Simulation summary

| compound | symmetry | system | lab value | theory | remark | result |
|---|---|---|---|---|---|---|
| w-aluminium nitride | - | +2.4% biaxial strain in the (0001) plane | unstrained AlN (P63mc): volume = 10.43 Å³/atom (diffraction) | MEAM (force field) | - | volume 10.6 A^3/atom |
| zinc-blende copper monobromide | - | at 1 GPa | CuBr (zinc blende, F-43m) at ambient pressure: band gap = 2.91 eV (300 K) | r2SCAN meta-GGA | - | calculated minimum direct energy gap 0.890 eV |
| zinc-blende Si₀.₅Ge₀.₅ | - | -2.4% biaxial strain in the (001) plane | - | Tersoff (force field) | - | elastic strain energy 12.12 meV per atom; average in-plane stress (tensile positive) -3.873 GPa |
| TiSiC2 | R3m | - | - | r2SCAN meta-GGA | - | CBM effective mass 0.72 m0 |
| ordered Al₀.₅Ga₀.₅P | P-4m2 | - | - | PBE+D3(BJ) | - | CBM effective mass 0.47 m0 |
| NaIn | Fd-3m | - | - | DFT (PBEsol) | - | electronic mean free path at T = 300 K 11.89 nm |
| α-Sn | Fd-3m | +3% biaxial strain in the (001) plane | Sn (alpha-Sn, diamond structure, Fd-3m): highest zone-centre phonon = 197 cm⁻¹ (film, Raman spectroscopy) | MACE-MPA-0 (machine-learned potential) | without LO-TO splitting | highest phonon wavenumber at q = 0 (without LO–TO splitting) 158 1/cm |
| NaCl-type lanthanum monophosphide | - | - | volume = 27.34 Å³/atom (diffraction) | SCAN | - | volume 27.8 A^3/atom |
| B2 SiOs | - | - | - | AM05 | - | electronic DOS in a window of about ±0.2 eV centered on the Fermi energy 0.125 states/eV per atom; G_Hill 151.6 GPa; E_Hill 393.8 GPa; C11 641.6 GPa; C12 168.1 GPa; C44 111.6 GPa |
| rock-salt hafnium monoboride | Fm-3m | - | - | r2SCAN meta-GGA | - | electronic DOS in a window of about ±0.2 eV centered on the Fermi energy 0.518 states/eV per atom; Fermi-surface average of vF 7.271 10⁵ m/s |
| beta-lithium aluminide | - | +2% uniaxial strain along [110], other dimensions held | - | DFT-LDA | - | electronic DOS in a window of about ±0.2 eV centered on the Fermi energy 0.173 states/eV per atom; Fermi-surface average of vF 5.617 10⁵ m/s; elastic strain energy 2.231 meV per atom; uniaxial stress (tension positive) 2.285 GPa |
| hcp hafnium metal | - | - | - | r2SCAN meta-GGA | - | electronic DOS in a window of about ±0.2 eV centered on the Fermi energy 0.664 states/eV per atom; Fermi-surface average of vF 4.612 10⁵ m/s; ħω_p (directional average) 4.288 eV; ωp (basal plane) 4.220 eV; Drude plasma energy ħω_p along the c axis 4.421 eV; orientation-averaged ρλ product 14.07 10⁻¹⁶ Ω m² |
| hcp scandium | P6₃/mmc | -4.5% uniaxial strain along [0001], other dimensions held | - | PET-OMAD-S (machine-learned potential) | - | frequency of the lowest Γ-point optical mode (negative values denote imaginary frequencies) 140.5 1/cm |
| ordered Zn₀.₇₅Cd₀.₂₅O | Pm-3m | - | - | DFT-LDA | - | ΘD (elastic) 488.1 K |
| Pb₃GeO₈ | Immm | - | - | DFT (PBEsol) | - | max. Γ phonon freq. (computed cell) 666.0 1/cm; enthalpy of mixing ΔH_mix from the P42/mnm end members PbO₂ and GeO₂ 59.90 meV per atom |
| AlB₂P₂As | I-4m2 | - | - | DFT (PBEsol) | - | formation energy -0.17 eV per atom |
| In₂CuAg | P3m1 | - | - | r2SCAN+SOC | doubtful: it includes the strain energy of another functional's geometry | formation energy 0.15 eV per atom |
| antifluorite disodium selenide | Fm-3m | at 1 GPa | - | DFT (PBE) | - | CBM effective mass 0.24 m0 |
| AlGaNAs | P3m1 | - | - | MACE-MPA-0 (machine-learned potential) | - | formation energy -0.34 eV per atom |
| CsSbF₆ (caesium hexafluoroantimonate) | R-3 | - | - | DFT (PBEsol) | - | C33 26.91 GPa; C44 3.52 GPa; Poisson's ratio (Voigt–Reuss–Hill average) 0.260; longitudinal acoustic velocity (polycrystalline average) 2.191 km s⁻¹; vt (polycrystal) 1.249 km s⁻¹; ΘD (elastic) 156.8 K |
| D022 titanium trialuminide | - | - | - | EAM (force field) | doubtful: it relaxed to a cell whose proportions differ from the given one's by over 8% | volume 17.1 A^3/atom |
| In₂BP₃ | I-4m2 | - | - | DFT (PBEsol) | - | ΘD (elastic) 361.3 K |
| AlH₃ (aluminum trihydride) | R-3c | - | optical gap = 3.72 eV (powder, UV-vis diffuse reflectance absorption edge) | DFT (PBEsol) | - | calculated band-gap energy 2.39 eV |
| Mo | Im-3m | -0.8% biaxial strain in the (001) plane | unstrained Mo (Im-3m): volume = 15.59 Å³/atom (diffraction) | spline MEAM (force field) | - | volume 15.7 A^3/atom |
| Rh₂BaP₂ | I4/mmm | - | - | MACE-MPA-0 (machine-learned potential) | - | volume 20.6 A^3/atom |
| CdZnS2 | P-4m2 | on the lattice of CdZnSe2 | - | MS2 | - | calculated minimum direct energy gap 1.391 eV |
| fcc copper | - | at 8 GPa | Cu (Fm-3m) at ambient pressure: volume = 11.81 Å³/atom (diffraction) | MACE-MPA-0 (machine-learned potential) | - | volume 11.4 A^3/atom |
| antifluorite Li2Te | Fm-3m | +2.4% uniaxial strain along [111] | - | DFT (PBE) | - | directional harmonic mean hole mass ⟨1/mh*⟩⁻¹ 0.478 m0; elastic strain energy 1.866 meV per atom; uniaxial stress (tension positive) 1.146 GPa |
| AlTi₂N | P6₃/mmc | +2.4% biaxial strain in the (0001) plane, other dimensions held | unstrained AlTi2N (211 MAX phase, P63/mmc): resistivity = 34.3 μΩ cm (300 K, sample b, residual resistivity ratio 2.8) | DFT (PBEsol) | - | ρ(300 K) 21.5 uOhm cm |
| cubic zinc thioindate | - | on the lattice of CdIn2S4 | - | DFT (PBEsol) | - | directional harmonic mean hole mass ⟨1/mh*⟩⁻¹ 0.988 m0 |
| B₃N₂As | I-4m2 | +1.6% biaxial strain in the (001) plane | - | GFN1-xTB (tight binding) | - | volume 8.4 A^3/atom |
| NbTiC | R3m | - | - | r2SCAN meta-GGA | - | in-plane ρλ product 11.73 10⁻¹⁶ Ω m²; product of resistivity and electron mean free path along the c direction 8.242 10⁻¹⁶ Ω m² |